DFT results

- MnP-type PdGe: DFT-PBE formation enthalpy -0.5 eV atom⁻¹
- zinc-blende GaSb [F-43m]: r2SCAN+rVV10 TO phonon wavenumber at the Brillouin zone centre 227 1/cm [expt.: zone-centre TO phonon 230 cm⁻¹ (300 K)]
- Cs2SnP2Se6 [P21/c]: rVV10 average volume per atom 33 Å³ per atom [expt.: volume 32.97 Å³/atom (293 K, diffraction)]
- C15 HfZn2: r2SCAN+D3 cell length a 7.243 Å [expt.: a = 7.32 Å (diffraction)]
- brunogeierite (Fe2GeO4): r2SCAN+D4 formation enthalpy -1.6 eV atom⁻¹
- D022 TaAl3: r2SCAN+rVV10 average volume per atom 16 Å³ per atom [expt.: volume 15.75 Å³/atom (293 K, diffraction)]
- NaCl-type HfC: optB86b-vdW C33 536 GPa, C44 171 GPa, C66 171 GPa [expt.: C44 180 GPa (B1 NaCl, 298 K)]
- tetragonal PbTiO3: optB86b-vdW cell length a 3.896 Å, lattice constant c 4.208 Å [expt.: a = 3.904, c = 4.157 Å (295 K, experimental ambient value quoted from Joseph et al.)]
- normal spinel ZnFe2O4: r2SCAN+U G_iso 75.2 GPa, effective isotropic Young modulus Y 199 GPa, Poisson coefficient ν in the isotropic approximation 0.320, C11 255 GPa, C12 149 GPa, C13 149 GPa [expt.: shear modulus 62.5 GPa (single crystal, Hill average of ultrasonic elastic constants of Watanabe et al.), C11 233.8 GPa (single crystal, 0 K, ultrasound velocity), C12 140.8 GPa (single crystal, ultrasonic)]
- Tl2Hg3S4 [C2/c]: r2SCANh formation enthalpy -0.3 eV atom⁻¹
- Rb2Cu2TiS4 [P4_2/mcm, No. 132]: r2SCAN0 formation enthalpy -1.3 eV atom⁻¹
- paraguanajuatite (Bi2Se3): DFT (LDA) compressional wave velocity v_p 3.14 km s⁻¹, v_T 1.81 km s⁻¹, Θ_D 192 K [expt.: Debye temperature 180 K]
- full-Heusler Ni2HfSn: vdW-DF3-opt2 average volume per atom 15 Å³ per atom [expt.: volume 15.19 Å³/atom (diffraction)]
- Ta2NiS5 [Cmcm]: DFT-PBEsol average volume per atom 19 Å³ per atom
- KSb [P2_1/c, No. 14]: HSEsol formation enthalpy -0.5 eV atom⁻¹ [expt.: formation enthalpy -83 kJ/mol, or -0.43 eV/atom (298 K, thermochemical tables)]
- Sr2PbO4-type Cd2SnO4: r2SCAN+D3 cell length a 5.574 Å, cell parameter along the b axis 9.883 Å, lattice constant c 3.190 Å [expt.: a = 5.546, b = 9.888, c = 3.193 Å (diffraction, on the paper's own axes)]